First-principles data

## ordered Sn0.5Si0.5O2 [Cmmm], -1.5% (001) biaxial strain
PET-MAD-S 1.6 (machine-learned potential) results
remark: without LO-TO splitting
highest phonon wavenumber at q = 0 (without LO–TO splitting): 885 1/cm

## SnHgSe2 [Cm]
PBE+D3(BJ) results
frequency of the lowest Γ-point optical mode (negative values denote imaginary frequencies): 36.07 1/cm

## pre-perovskite PbTiO3 [I4/m]
PET-OMat-S (machine-learned potential) results
atomic volume: 15 A^3/atom
measured: volume = 14.65 Å³/atom (293 K, diffraction)

## Ru3Pd2Ge2Si3 [Cmmm]
WC results
computed band gap: 0.0 eV

## WAl2 [I41/amd], at 4 GPa
PBE results
electronic DOS in a window of about ±0.4 eV centered on the Fermi energy: 0.705 states/eV per atom

## ZrTa2VN4 [Cmmm], at 3 GPa
r²SCAN results
remark: doubtful
largest single-site spin moment (m_max): 0.000 Bohr magnetons

## GaN, -1% axial strain in the [1-100] direction
GFN1-xTB (tight binding) results
E_strained − E_unstrained: 0.586 meV per atom
longitudinal stress in uniaxial tension (+) or compression (−): -1.461 GPa

## ordered Cu2Sn0.5Si0.5O4 [P2/m], -3% (001) biaxial strain
PBE results
a-axis length: 5.025 Å
b: 2.846 Å
c: 10.13 Å
crystallographic density Dx: 6.085 g/cm³
avg. NN distance rNN: 1.903 Å
minimum first-shell coordination distance d_min of Sn: 2.026 Å

## ordered In1.5Ga0.5O3 [R3], +1.2% shear deformation between [0001] and [11-20]
PBE+D3 results
computed band gap: 1.1 eV

## VWC2 [Pmm2]
r²SCAN results
a-axis length: 2.765 Å
b: 2.874 Å
c: 4.975 Å
crystallographic density Dx: 10.87 g/cm³
avg. NN distance rNN: 2.151 Å
minimum first-shell coordination distance d_min of W: 2.166 Å

## 1T-SnSe2 [P-3m1], +1% uniaxial strain along [11-20]
PBE+D3(BJ) results
E_strained − E_unstrained: 0.687 meV per atom
longitudinal stress in uniaxial tension (+) or compression (−): 0.848 GPa

## NiCu4 [C2/m], +3% (001) biaxial strain, out-of-plane dimension fixed
EAM (force field) results
E_strained − E_unstrained: 17.93 meV per atom
average of the two in-plane principal stresses (tension taken as positive): 7.465 GPa

## ordered W0.5Mo0.5S0.25Se1.75 [P3m1]
PBE0@PBE results
computed smallest direct gap: 2.141 eV

## 10H-ZnS [P6_3mc], initial space group P63mc, form 1
MACE-MPA-0 (machine-learned potential) results
atomic volume: 20 A^3/atom
measured: volume = 19.76 Å³/atom (10-layer polytype, diffraction)

## WGeSi [I4mm]
PET-OMAD-S (machine-learned potential) results
formation enthalpy: -0.2 eV per atom

## LiAlVO4 [Imma]
r²SCAN results
net magnetization: 0.0 μ_B/atom